First-principles data

DFT (PBEsol) gives Sb substituting for Te (next to 3 Hg and 1 Mg) in MgHgSeTe (R3m) (1 in 8) a substitution energy of 1.0 eV.
DFT (PBEsol) predicts that Al3InAs4 (P-43m) has a ΔHf of -0.4 eV atom⁻¹.
r²SCAN+rVV10 gives neutral antisite titanium on the hafnium sublattice (Ti_Hf) in HfTiC2 (R-3m) (28-site supercell, all Δμ = 0 relative to the elemental phases) (remark: doubtful: it includes the strain energy of another functional's geometry) an energy of formation of 0.1 eV.
DFT (PBEsol) gives Co2Pd(110) (I4/mmm) (film 3.7 angstroms in thickness) an electron work function of 4.9 eV.
DFT (PBEsol) predicts that rock salt NiO has a spin polarisation of the electronic states near the Fermi level of -20.27 %.
Experiment gives Al4C3 (R-3m) a volume of 11.42 Å³/atom (diffraction). DFT (PBE) gives rhombohedral Al4C3 (R-3m) an atomic volume of 12 Å3/atom.
DFT (PBEsol) predicts that LaNbGe3 (P63/mmc) has a mass density of 7.390 g cm⁻³, an average nearest-neighbor distance of 2.692 Å, a cell length a of 6.356 Å, a cell length c of 5.777 Å and an avg. distance from Nb to its 6 NNs of 2.633 Å.
PET-OMAD-S+D3(BJ) (machine-learned potential) predicts that a nanosheet of W3S4Se2 (Cm) (number of layers: 2) has an energy of cleavage of 0.9 J m⁻².
r2SCAN meta-GGA gives GeSi4C (P3m1) a cell length a of 3.656 Å and a cell length c of 9.017 Å.
DFT-LDA gives Co2PdNi2 (I4mm) a DOS within ~0.2 eV of EF of 1.170 states/eV per atom, a spin polarisation of the electronic states near the Fermi level of -73.30 % and a max. atomic spin moment ms of 1.701 Bohr magnetons.
DFT (PBE) predicts that YAl3Ga2N6 (Pmm2) (remark: doubtful) has a harmonic average of the effective mass of holes over crystal directions of 0.630 m_0.
In experiments on Ni2TlS2 (I4/mmm), a = 3.79, c = 12.77 Å (ThCr2Si2-type tetragonal, 300 K, powder XRD). DFT (PBEsol) predicts that Ni2TlS2 (I4/mmm) has a cell length a of 3.713 Å and a cell length c of 12.56 Å.
r2SCAN meta-GGA gives RbKBa5Sr (Amm2) a mass density of 2.695 g cm⁻³, an average nearest-neighbor distance of 4.484 Å, a cell length a of 7.581 Å, a b of 9.221 Å, a cell length c of 15.85 Å and an avg. distance from Ba to its 12 NNs of 4.604 Å.
DFT (PBE) gives a neutral nitrogen-site vacancy (V_N) in In3NPAs (P3m1) (24-site supercell, all Δμ = 0 relative to the elemental phases) an energy of formation of -0.1 eV.
RPBE gives a nanosheet of TiSnS2Se2 (P2/m) (number of layers: 2) a density of states at the Fermi level of 0.248 states/eV per atom.
DFT (PBEsol) gives MgZn4SSe4(11-20) (R3m) (film 8.0 angstroms in thickness) a VBM depth below vacuum of 5.8 eV.
PBE+D3 predicts that an antimony-for-germanium substitution (Sb_Ge) in Ge3Si3N8 (R3) (on 1 of 6 sublattice sites) (remark: doubtful: it includes the strain energy of another functional's geometry) has a substitution energy of 4.1 eV.
PET-MAD-S 1.6 (machine-learned potential) predicts that SrGaAl2Si(11-20) (P-3m1) (film 8.4 angstroms in thickness) has a surface energy of 0.9 J m⁻².
DFT (PBEsol) predicts that InGa3Al2P6 (C2) has a harmonic average of the effective mass of holes over crystal directions of 0.248 m_0, a G_Hill of 46.07 GPa, a Young's modulus E in the Hill approximation of 116.4 GPa, a Poisson's ratio (Voigt–Reuss–Hill average) of 0.264, a calculated Vickers hardness (empirical relation) of 6.957 GPa and an aggregate compressional wave velocity VP of 6.220 km s⁻¹.
GLLB-SC predicts that a nanosheet of W2MoS5Se (Cm) (1-layer) has a harmonic average of the effective mass of holes over crystal directions of 0.456 m_0.
r2SCAN meta-GGA predicts that the (010) surface of PdNiGe2 (Pmc21) (12.0 Å film) has an electron work function of 4.3 eV.
SCAN predicts that a (100)-oriented slab of TaTiSi2 (approximately 7 Å thick, indexed in the unit cell of the ordered structure) has a DOS within ~0.2 eV of EF of 0.648 states/eV per atom.
Experiment gives SnSe (orthorhombic (GeS-type, Pnma)) an electron affinity of 4.03 eV ((100) face, photoemission plus optical absorption). DFT (PBEsol) gives NaCl-type SnSe(110) (film 8.4 angstroms in thickness) an electron affinity (EA) of 3.9 eV.
r2SCAN meta-GGA predicts that a neutral C vacancy in Zr2InC MAX phase (P63/mmc) (32-atom cell) has a DOS within ~0.4 eV of EF of 0.372 states/eV per atom.
DFT (PBE) gives a mercury-for-cadmium substitution (Hg_Cd) in NaTl-type LiCd (Fd-3m) (3.12% Hg-doped) a DOS within ~0.4 eV of EF of 0.309 states/eV per atom.
DFT (PBE) predicts that a nanosheet of As2S3 has an electron affinity (EA) of 3.7 eV.
MACE-MPA-0 (machine-learned potential) predicts that GaAl3As4 (R3m) has an atomic volume of 23 Å3/atom.
DFT (PBEsol) gives Ga2AlBAs4(11-20) (P3m1) (film 5.8 angstroms in thickness) an average nearest-neighbor distance of 2.287 Å, a z_max − z_min of the slab's atomic positions of 4.523 Å and a minimum interatomic distance of 2.011 Å.
DFT (PBE) gives Al4N3F3 (C2) a compression modulus of 139 GPa.
PBE+D3(BJ) gives neutral antisite selenium on the tellurium sublattice (Se_Te) (site 3 of 3) in Mo4S4SeTe3 (Pm) (24-site supercell, all Δμ = 0 relative to the elemental phases) an energy of formation of -0.6 eV.
r2SCAN meta-GGA predicts that a chlorine-for-selenium substitution (Cl_Se) (site 1 of 2) in WSeS (P-6m2) (25% Cl-doped) has a calculated HOMO-LUMO gap of 0.000 eV.
As measured, Al3GaO6 (alloy, R-3c) has a band gap of 7.88 eV (film, XPS energy-loss onset). HSE06@PBE predicts that Al3GaO6 (Cm) has a calculated widest gap in the density of states around EF of 5.802 eV and a calculated HOMO-LUMO gap of 5.802 eV.